Within GGA-PBEsol, the Sb_Se defect (3-fold site) in monoclinic Bi2 O10 Se3 in C2/c, No. 15 (1 of 6 replaced) is found to have a net spin moment of the cell of 1 μB and a largest spin moment on one atom of 0.146 μB.

The (100) surface of NpOS in P4/nmm (7.5 Å film) was studied in GGA-PBEsol, where its net moment equals 1.0 μB/atom.

Within r²SCAN, BaIr2As2 in I4/mmm is found to have a lattice constant a of 4.068 Å, a lattice constant c of 13.00 Å, a density of 10.37 g/cm³, a mean distance to the nearest neighbour of 2.653 Å and a shortest distance between two atoms of 2.459 Å. In experiments on BaIr2As2 (I4/mmm), a = 4.052, c = 12.787 Å (polycrystal, 295 K, powder X-ray diffraction).

tetragonal As1 Bi1 Ga4 P2 in P-42m, No. 111 was studied in mBJ, where its mean electron mass equals 0.11 m_e.

The As_In defect in D019 Ti3In in P63/mmc, No. 194 (doped with 25% arsenic) was studied in HSE06, where its density of states within about 0.4 eV of the Fermi level equals 0.624 states/eV per atom.

The Au_In defect (site 1 of 2) in c-In2O3 (1 of 16 replaced) was studied in r²SCAN, where its substitution energy equals 5.6 eV.

Within GGA-PBEsol, a (110)-cut slab of Rh1 Ta8 (about 14 Å thick, with niobium in place of the outermost tantalum) is found to have a theoretical band gap of 0.0 eV.

Within HSE06, triclinic Ir1 Lu1 O12 Sc5 in P1, No. 1 is found to have a mean distance from Lu to its 6 nearest neighbours of 2.227 Å.

The Y_Ca defect in orthorhombic Ca2 Cu3 O5 in Cmmm, No. 65 (1 of 8 replaced) was studied in r²SCAN, where its density of states within about 0.4 eV of the Fermi level equals 0.240 states/eV per atom.

the tetragonal Be1 Cd1 Se2 (110) surface in I-42d, No. 122 (d_slab = 6.0 Å) was studied in HSEsol, where its electron affinity equals 3.5 eV.

the tetragonal Al1 Hf4 P1 (100) surface in I422, No. 97 (d_slab = 6.5 Å) was studied in HSE06, where its theoretical band gap equals 0.0 eV.

monoclinic Cd2 Cu4 S5 Si2 Te3 in Pm, No. 6 was studied in SevenNet-l3i5+D3(BJ) (machine-learned potential), where its volume equals 22 Å³/atom.

The Br_I defect (site 2 of 2) in rhombohedral I2 Sr1 in R-3m, No. 166 (1 of 16 replaced) was studied in DD-PBE0, where its theoretical widest gap near the Fermi level equals 5.955 eV and its theoretical gap between filled and empty levels equals 5.955 eV.

The (10-11) surface of LiSnAs in R-3m (10.8 Å film) was studied in GGA-PBEsol, where its ionization energy equals 3.8 eV.

Within MACE-MPA-0+D3(BJ) (machine-learned potential), the Br_S defect in monoclinic Au1 Rb1 S2 Zn1 in C2/m, No. 12 (1 of 12 replaced) is found to have a substitution energy of 0.2 eV.

The Ni_Zn defect in hexagonal C1 Zn1 in P63/mmc, No. 194 (doped with 6.25% nickel) was studied in TASK, where its density of states within about 0.4 eV of the Fermi level equals 0.153 states/eV per atom.

Within MACE-MPA-0 (machine-learned potential), tetragonal As2 Fe1 Pt1 Zr2 in I-42d, No. 122 is found to have a shear modulus (Hill average) of 46.86 GPa, a Young's modulus (Hill average) of 127.5 GPa, an elastic constant C11 of 209.3 GPa, an elastic constant C12 of 124.5 GPa, an elastic constant C13 of 123.3 GPa and an elastic constant C33 of 216.3 GPa.

the tetragonal Cs1 Nb1 Te4 Tl2 (001) surface in I-42m, No. 121 (d_slab = 18.0 Å) was studied in LDA (remark: doubtful: it includes the strain energy of another functional's geometry), where its surface energy equals 0.1 J/m2.

A neutral Hg vacancy (site 4 of 5) in CdHg5Te6 in P3m1 (36-atom cell, from the pure elements) was studied in r2SCAN+SOC (remark: doubtful: it includes the strain energy of another functional's geometry), where its defect formation energy equals 1.5 eV.

Within r²SCAN, rhombohedral Bi1 Sc2 Se1 in R-3m, No. 166 is found to have a density of states within about 0.2 eV of the Fermi level of 0.512 states/eV per atom and a mean Fermi velocity of 4.411 10⁵ m/s.

monoclinic Co2 Pt6 Rh1 Sc3 in C2/m, No. 12 was studied in HISS, where its theoretical band gap equals 0.0 eV.

the monoclinic Au2 Ga5 (001) surface in C2/c, No. 15 (d_slab = 4.9 Å) was studied in HSE06, where its theoretical band gap equals 0.0 eV.

Within HSE06, the Br_O defect in rutile SnO2 (1 of 16 replaced) is found to have a theoretical widest gap near the Fermi level of 1.816 eV and a theoretical gap between filled and empty levels of 0.000 eV. In the lab, SnO2 (P42/mnm) shows a band gap of 3.7 eV (n-type).

Within GGA-PBEsol, the Ga_Si defect (site 2 of 2) in tetragonal Ge2 Si1 Sn1 in P-4m2, No. 115 (1 of 6 replaced) is found to have a substitution energy of -0.1 eV.

tetragonal Co1 Fe1 Mn1 Pd1 in P4mm, No. 99 was studied in SOGGA, where its density of states within about 0.4 eV of the Fermi level equals 1.251 states/eV per atom, its spin polarisation near the Fermi level equals 11.53 % and its largest spin moment on one atom equals 2.694 μB.

Within r2SCAN+SOC, a neutral Ge-on-Au antisite (4-fold site) in Ba2Au3Ga4Ge in P-4m2 (30-atom cell) is found to have a density of states within about 0.4 eV of the Fermi level of 0.435 states/eV per atom.

Within GGA-PBEsol, the Co_Cr^0 defect in orthorhombic B1 Co1 Cr1 in Fmmm, No. 69 (36-atom host supercell) is found to have a mean outward shift of the defect site's first shell of neighbours of -0.005 Å and a largest shift of a host atom of 0.053 Å.

tetragonal Al1 Co6 Ta1 in P4/mmm, No. 123 was studied in GGA-PBEsol, where its lattice constant a equals 3.599 Å, its lattice constant c equals 6.955 Å, its density equals 10.35 g/cm³, its mean distance to the nearest neighbour equals 2.479 Å and its mean distance from Al to its 12 nearest neighbours equals 2.487 Å.

Within GGA-PBEsol, zircon-type HfSiO4 is found to have a lattice constant a of 6.561 Å, a lattice constant c of 5.961 Å, a density of 7.003 g/cm³, a mean distance to the nearest neighbour of 1.710 Å and a mean distance from Si to its 4 nearest neighbours of 1.632 Å. Measurements on HfSiO4 (I41/amd) find a = 6.57, c = 5.96 Å (hafnon) and a density of 6.976 g/cm³ (hafnon, X-ray).

Within LDA, rhombohedral Al1 Cr1 In2 O6 in R3, No. 146 is found to have a Poisson's ratio (Hill average) of 0.290, a longitudinal speed of sound in a polycrystal of 7.073 km/s, a transverse speed of sound in a polycrystal of 3.843 km/s and an elastic Debye temperature of 588.6 K.

the orthorhombic Cd3 Mg2 S3 Se2 (100) surface in Imm2, No. 44 (d_slab = 6.2 Å) was studied in HISS, where its ionization energy equals 6.5 eV.

Within r²SCAN, hexagonal C2 Ga1 Mg1 V4 in P-6m2, No. 187 is found to have an energy of formation of -0.5 eV/atom.